Calculated properties

| Compound | Symmetry | Case | measured | Functional | Remark | Result |
|---|---|---|---|---|---|---|
| Be-doped layered hexagonal ZnO (50% of cation sites, layers held flat) | - | no applied stress, one SQS realization with cell contents Zn24Be24O48 | - | r2SCAN | not checked against measurements | a 3.019 Å; c-axis length 4.885 Å |
| wurtzite Ga0.75Sc0.25N containing 25 at.% aluminum relative to total cations | - | no applied stress, one SQS realization with cell contents Ga24Sc12Al12N48 | - | PBEsol | - | a 3.254 Å; c-axis length 5.132 Å |
| zinc blende Al0.75Sc0.25N co-doped with 8.33% Zn and 8.33% Si on the cation sites | - | no applied stress, one SQS realization with cell contents Al28Sc12Si4Zn4N48 | - | LDA | not checked against measurements | a 4.454 Å |
| SnNi4Lu | F-43m, No. 216 | - | a = 6.981 Å (diffraction) | r2SCAN | - | lattice constant a 6.927 Å |
| layered hexagonal (held flat) ZnO with Na on 25% of the cation sites and Ga on 25% of the cation sites | - | stress-free, one quasi-random Zn24Na12Ga12O48 cell | - | r2SCAN+rVV10 | not checked against measurements | a 3.513 Å; c-axis length 4.351 Å |
| Ti-substituted Pca2₁ ZrO2, 6.25% of cation sites | - | (001) film, biaxial strain ε = 0%, one quasi-random cation arrangement in a Zr30Ti2O64 cell | - | PBEsol | not checked against measurements | a 5.249 Å; unit-cell edge b 5.030 Å; c-axis length 5.056 Å |
| wurtzite AlN containing 16.7 at.% indium relative to total cations | - | (0001) film, biaxial strain ε = -3%, one quasi-random cation arrangement in an Al40In8N48 cell | - | PBEsol | not checked against measurements | a 3.083 Å; c-axis length 5.202 Å |
| anatase TiO2:In,P (1 In and 1 P at Ti sites, 8-formula-unit cell) | - | lowest in energy of the configurations sampled, Cm structure relaxed to zero stress, undistorted anatase axes a ≤ b | - | LDA | not checked against measurements | lattice constant a 3.605 Å; cell parameter along the b axis 3.733 Å; cell length c 9.951 Å; cell volume per formula unit 33.47 Å3; maximum angular distortion of the unit cell from 90° 0.2 ° |